stannite Cu2HgSiTe4 was studied in GGA-PBEsol, where its lowest optical phonon at the zone centre (negative if imaginary) equals 35.84 cm⁻¹.
L10 MnPd was studied in r²SCAN (remark: not the ground state), where its density equals 8.914 g/cm³, its mean distance to the nearest neighbour equals 2.698 Å, its lattice constant a equals 3.015 Å, its lattice constant c equals 3.306 Å and its mean distance from the Mn site to its 12 nearest neighbours equals 2.804 Å. When MnPd (P4/mmm) is measured, a = 2.877, c = 3.585 Å (diffraction).
Within HSE, PtAlF6 (C2/m) (remark: doubtful: it includes the strain energy of another functional's geometry) is found to have an energy of formation of -2.3 eV per atom.
InAl3Sb4 (P3m1, no. 156) (+1% equibiaxial strain in (11-20)) was studied in r²SCAN (remark: without LO-TO splitting), where its top optical phonon equals 319 cm⁻¹.
BaCaMo2O8 (I-4, no. 82) was studied in r²SCAN, where its mean electronic relative permittivity equals 3.543, its long-wavelength refractive index (mean over directions) equals 1.882 and its birefringence (extraordinary less ordinary index) equals -0.006.
Ba2LaRuO6 (R-3, no. 148) (+1.5% equibiaxial strain in (0001)) was studied in HISS (remark: not the ground state), where its net moment equals 0.3 μB per atom.
Within r²SCAN, SrZn2O3 (Cmmm, no. 65) (remark: without LO-TO splitting) is found to have a top optical phonon of 595 cm⁻¹.
Within r2SCAN-L, Ti6IrBi (Pm-3) (+0.5% biaxial strain in the (001) plane) is found to have a density of states within about 0.2 eV of the Fermi level of 1.072 states/eV per atom.
Within r²SCAN, CaPd2P4 (I4/mmm, no. 139) is found to have a volume of 19 Å³ per atom.
Within GGA-PBEsol, BaIn2S2Se2 (Cccm, no. 66) is found to have a lowest optical phonon at the zone centre (negative if imaginary) of 40.09 cm⁻¹, a mean electronic relative permittivity of 6.104, a mean lattice thermal conductivity at 300 K of 2.102 W/(m K), a mean lattice thermal conductivity at 300 K with a single isotope of each element of 2.117 W/(m K) and a long-wavelength refractive index (mean over directions) of 2.471.
Within PET-MAD-S 1.6 (machine-learned potential), Ni2AuCd (P4/mmm, no. 123) (under uniaxial strain of +0.5% in the [100] direction) is found to have a lowest optical phonon at the zone centre (negative if imaginary) of 90.12 cm⁻¹.
ZrTa3Si4Te4 (I4mm, no. 107) ((001) plane strained biaxially by +2.4%, remaining dimensions unchanged) was studied in DFT-LDA, where its density of states within about 0.4 eV of the Fermi level equals 0.403 states/eV per atom.
Within GGA-PBEsol, VCrPt4 (Pmmm, no. 47) ([010] axis strained by +3%, remaining dimensions unchanged) is found to have a density of states within about 0.2 eV of the Fermi level of 0.782 states/eV per atom, a spin polarisation near the Fermi level of 10.67 %, a largest spin moment on one atom of 1.159 μB, an energy relative to the unstrained cell of 15.09 meV/atom and a uniaxial stress, positive in tension of 11.03 GPa.
Ti5Si (R32, no. 155) was studied in HSE, where its volume equals 16 Å³ per atom.
Within HSE, Ni2Ge (P6_3/mmc, no. 194) (+1% equibiaxial strain in (0001)) is found to have a density of states within about 0.2 eV of the Fermi level of 0.420 states/eV per atom, an energy relative to the unstrained cell of 3.080 meV/atom and a mean in-plane stress, positive in tension of 4.030 GPa.
BaSrHf3O8 (Cm, no. 8) was studied in r²SCAN (remark: doubtful), where its hole mass (harmonic mean over directions) equals 3.149 m_e.